α-nickel(II) sulfide | vdW-DF-cx | mean atomic volume 12.9 A^3/atom; vs measured: volume 13.60 Å³/atom (diffraction)
antifluorite rubidium sulfide | revPBE+D3 | mean atomic volume 38.9 A^3/atom; vs measured: volume 37.31 Å³/atom (diffraction)
K2EuSiSe5 (space group P21/c, #14) | optB88-vdW | mean atomic volume 28.3 A^3/atom; vs measured: volume 28.44 Å³/atom (171 K, diffraction)
CdCl2-type nickel iodide | DFT-PBEsol | mean atomic volume 27.5 A^3/atom
Ga2Sn2S5 (space group Pna21) | BEEF-vdW | mean atomic volume 25.6 A^3/atom; vs measured: volume 23.33 Å³/atom (diffraction)
MoI2 (molybdenum diiodide) (space group Cmce, #64) | PBE+U (remark: it relaxed far from the starting structure) | mean atomic volume 48.2 A^3/atom; vs measured: volume 34.64 Å³/atom (diffraction)
Heusler Pd2ZrAl | HSEsol | mean atomic volume 16.1 A^3/atom
marokite (CaMn2O4) | B3LYP | mean atomic volume 11.3 A^3/atom; vs measured: volume 10.84 Å³/atom (280 K, diffraction)
LiBa4Ga5Se12 (space group P-421c) | DFT-PBE | mean atomic volume 28.7 A^3/atom; vs measured: volume 27.35 Å³/atom (93 K, diffraction)
Be4B (tetraberyllium boride) (space group P4/nmm, #129) | vdW-DF2 | mean atomic volume 7.8 A^3/atom; vs measured: volume 8.00 Å³/atom (diffraction)
ScAu (space group Pm-3m, #221) | HSEsol | mean atomic volume 19.0 A^3/atom; vs measured: volume 19.14 Å³/atom (diffraction)
HgSO4 (space group Pmn21) | BEEF-vdW | mean atomic volume 13.9 A^3/atom; vs measured: volume 12.65 Å³/atom (diffraction)